Computed values

PBE0@PBE run on monoclinic Mo1 O6 W1 in P21/m, +2% biaxial strain in the (001) plane finished: calculated electronic band gap = 3.71 eV
PW91 run on hexagonal B1 Si2 Ti6 in P-62m, +3% shear strain between [1-100] and [0001] finished: total density of states (TDOS) at E_F = 0.614 states/eV per atom
PBEsol run on GaTaC2 in P63mc (remark: without LO-TO splitting) finished: highest optical phonon frequency at Γ = 831 cm-1
SevenNet-0 (machine-learned potential) run on 10H-SiC in P3m1, -2% uniaxial strain along [0001] finished: atomic volume = 10.4 Å^3/atom; vs expt.: unstrained SiC (P3m1): volume 10.34 Å³/atom (diffraction)
HSEsol run on HfTi3O8 in Pm, -1% biaxial strain in the (001) plane finished: calculated electronic band gap = 4.65 eV
SevenNet-l3i5 (machine-learned potential) run on trigonal Cd1 Ge1 N2 in P3m1 finished: E_f = 0.29 eV/atom
GFN1-xTB (tight binding) run on InGa3N4 in P-43m finished: lowest Γ-point phonon frequency excluding acoustic modes (imaginary reported as negative) = 104.1 cm-1
CHGNet 0.3.0 (machine-learned potential) run on orthorhombic Co1 O4 V1 in Cmmm, -0.5% biaxial strain in the (010) plane finished: strain energy = 1.055 meV/atom, mean biaxial stress (tension positive) = -0.362 GPa
PBEsol run on monoclinic B4 Fe3 Pt1 in Pm finished: volumetric mass density = 10.01 g/cm3, mean nearest-neighbour distance = 1.973 angstrom, cell length a = 3.971 angstrom, unit-cell edge length b = 3.119 angstrom, lattice parameter c = 5.436 angstrom, lattice parameter β (conventional cell) = 92.19 °
PET-OMat-S (machine-learned potential) run on orthorhombic Al1 As2 Ga2 P1 in Imm2 finished: E_f = -0.41 eV/atom
PET-MAD-S 1.6 (machine-learned potential) run on trigonal N2 Ta1 Ti1 in P-3m1, at 15 GPa finished: atomic volume = 9.8 Å^3/atom
PBE run on orthorhombic Mo1 O9 W2 in Cmmm, +2.4% biaxial strain in the (001) plane finished: strain energy = 22.84 meV/atom, mean biaxial stress (tension positive) = 9.575 GPa
PBEsol run on monoclinic Li1 Nb1 O3 in P21/c finished: atomic volume = 12.0 Å^3/atom; vs expt.: Li1 Nb1 O3 (R3c): volume 10.62 Å³/atom (diffraction)
WC run on trigonal N1 Nb1 Ta1 in P3m1 finished: electronic DOS in a window of about ±0.2 eV centered on the Fermi energy = 0.374 states/eV per atom, mean Fermi speed = 6.453 10⁵ m/s
SevenNet-l3i5 (machine-learned potential) run on trigonal Ag1 F2 H1 Li2 in P-3m1, -0.75% biaxial strain in the (0001) plane finished: strain energy = 0.442 meV/atom, mean biaxial stress (tension positive) = -0.901 GPa
PBEsol run on rhombohedral Cd1 Cu3 O8 Si1 Sn1 in R3m, -3% biaxial strain in the (0001) plane (remark: doubtful: the gap is so narrow that the bands may be inverted) finished: hole conductivity effective mass (directional harmonic mean) = 1.853 m0
LDA run on monoclinic Cd1 O4 Zn3 in C2/m finished: calculated smallest direct gap = 0.511 eV; vs expt.: Cd1 O4 Zn3 (alloy, P63mc): band gap 2.46 eV (film, near-band-edge luminescence)
HSE06@PBE run on orthorhombic Al1 As8 B7 in Fmm2 finished: calculated smallest direct gap = 1.122 eV
PBE run on orthorhombic Si4 Ti2 V1 Zr1 in Pmmm, at 5 GPa finished: electronic DOS in a window of about ±0.2 eV centered on the Fermi energy = 0.566 states/eV per atom
PET-OMAD-S (machine-learned potential) run on monoclinic Nb1 O10 Ta3 in Pm finished: atomic volume = 13.8 Å^3/atom
PBEsol run on monoclinic F3 In4 N3 in C2, on the lattice of Sc4N3F3 finished: calculated smallest direct gap = 0.203 eV
HSE06 run on Br6 Gd1 La1, 2D form finished: valence band maximum below the vacuum level = 8.51 eV
SevenNet-0 (machine-learned potential) run on CoSi in F-43m finished: atomic volume = 17.2 Å^3/atom
PW91 run on rhombohedral Cd1 Pb1 S2 in R3m finished: calculated smallest direct gap = 1.506 eV
mBJ run on cubic Rb2PtI6, +3% biaxial strain in the (001) plane, other dimensions held finished: calculated electronic band gap = 1.10 eV; vs expt.: unstrained Rb2PtI6 (Fm-3m): optical gap 1.33 eV (powder)
PBE+D3(BJ) run on rhombohedral Fe1 P1 Se3 in R-3, -0.5% biaxial strain in the (0001) plane (remark: doubtful) finished: atomic volume = 18.7 Å^3/atom; vs expt.: unstrained Fe1 P1 Se3 (R3): volume 22.43 Å³/atom (diffraction)
LDA run on cubic Cs2 F6 Na1 Y1 in Fm-3m finished: CBM effective mass = 0.43 m0
GFN1-xTB (tight binding) run on monoclinic Si in C2/m finished: G_Hill = 39.73 GPa, E_Hill = 100.8 GPa, Poisson's ratio from the Hill-averaged bulk and shear moduli = 0.269, empirical Vickers hardness estimate = 6.000 GPa, longitudinal sound velocity v_l (polycrystalline) = 7.847 km/s; vs expt.: Si (Fd-3m): shear modulus 65 GPa (single crystal, approximate), Young's modulus 161 GPa (polycrystal, approximate value), Poisson's ratio 0.23 (substrate), microindentation hardness 11.28 GPa, longitudinal speed of sound 9101 m/s, or 9.101 km/s
PBEsol run on orthorhombic Mn3 Ni3 Sn2 in Amm2, +2.4% biaxial strain in the (001) plane finished: electronic DOS in a window of about ±0.2 eV centered on the Fermi energy = 0.891 states/eV per atom, near-E_F spin polarization = -15.14 %, largest on-site spin moment = 2.333 μB, strain energy = 9.550 meV/atom, mean biaxial stress (tension positive) = 4.831 GPa
rigid-ion Morse (force field) run on monoclinic Mg5 O6 Zn1 in C2/m, +1.5% biaxial strain in the (010) plane finished: atomic volume = 9.6 Å^3/atom
PET-OMat-S (machine-learned potential) run on TiMo3N4 in P-6m2, +0.75% biaxial strain in the (0001) plane finished: strain energy = 2.202 meV/atom, mean biaxial stress (tension positive) = 4.617 GPa
HSEsol run on Ga2 S1 Se1, 2D form finished: calculated electronic band gap = 2.87 eV